Task: estimate the revTPSS result for AgCuS (Cmcm) (+1.5% biaxial strain in the (001) plane).
Answer: theoretical min. direct gap 0.359 eV
Experimentally, unstrained AgCuS (room-temperature orthorhombic (beta), Cmc21) has a band gap of 0.9 eV (optical diffuse reflectance).

Q: What does GGA-PBE give for S4SnTi (I-4m2) (at a pressure of 4.5 GPa)?
A: The theoretical min. direct gap is 0.452 eV.

Task: estimate the LAK result for IrMn (P4/mmm) (+3% strain applied along the [110] axis) (remark: doubtful).
Answer: maximum atom-resolved spin moment 3.290 Bohr magnetons

Task: estimate the GGA-PBEsol result for ordered ScTa0.5Nb0.5O4 (C2).
Answer: electron effective mass m* 2.06 m0

Task: estimate the r²SCAN result for CoRu (P4/mmm).
Answer: density of states within about 0.2 eV of the Fermi energy 1.197 states/eV per atom, average vF 4.064 10⁵ m/s, spin polarization near EF -16.18 % and maximum atom-resolved spin moment 1.385 Bohr magnetons

Q: What does PET-MAD-S 1.6 (machine-learned potential) give for InSbSeTe2 (Imm2)?
A: The lowest zone-center optical phonon frequency (negative if imaginary) is -37.37 cm-1.

Q: What does GGA-PBEsol give for a 2D sheet of Cu2S4W (uniaxial ΔL/L0 = +1% along the in-plane direction orthogonal to a shortest lattice vector)?
A: The nearest-neighbor distance averaged over all atoms is 2.253 Å, the thickness between the outermost atoms is 2.576 Å, the shortest center-to-vertex distance in the Cu coordination polyhedron is 2.303 Å, the longest center-to-vertex distance in the Cu coordination polyhedron is 2.308 Å and the in-plane transverse strain is -0.099 %.

Q: What does DFT-LDA give for δ-WN (P-6m2) (-2.25% biaxial strain in the (0001) plane)?
A: The density of states within about 0.2 eV of the Fermi energy is 0.478 states/eV per atom, the average vF is 7.598 10⁵ m/s, the elastic strain energy is 21.65 meV atom⁻¹ and the half-trace of the in-plane stress tensor (compression negative) is -17.10 GPa.

Task: estimate the GGA-PBEsol result for BaCdFeH6 (F-43m) (with the lattice vectors of BaSrFeH6).
Answer: nearest-neighbor distance averaged over all atoms 1.843 Å and average of the 12 shortest interatomic distances from the Cd site 2.702 Å

Q: What does RPBE give for C2GePb3 (P3m1)?
A: The density of states within about 0.2 eV of the Fermi energy is 0.240 states/eV per atom.

Task: estimate the SevenNet-l3i5 (machine-learned potential) result for Pb3HfTi2O9 (P-3m1).
Answer: formation energy -2.37 eV/atom

Task: estimate the GGA-PBE result for Al4B3P7 (Cm) ((001) in-plane biaxial strain of +0.5%).
Answer: theoretical energy band gap 0.91 eV

Q: What does GGA-PBEsol give for O4SiTi (P21) (remark: doubtful: it relaxed to a cell whose proportions differ from the given one's by over 8%)?
A: The volume per atom is 20.8 A^3/atom.

Q: What does mBJ give for CdMnTe2 (R3m) (at a pressure of 2 GPa) (remark: not the ground state)?
A: The maximum atom-resolved spin moment is 4.392 Bohr magnetons.

Task: estimate the GGA-PBE result for CdCo6Ge6 (P6/mmm).
Answer: C33 369.6 GPa, C44 35.86 GPa, νH 0.317, longitudinal wave velocity of the polycrystalline aggregate 5.327 km/s, transverse elastic wave velocity in the polycrystal 2.758 km/s and θD from elastic constants 386.6 K

Task: estimate the DFT-LDA result for a 2D sheet of NbSe4Sn.
Answer: formation energy -0.47 eV/atom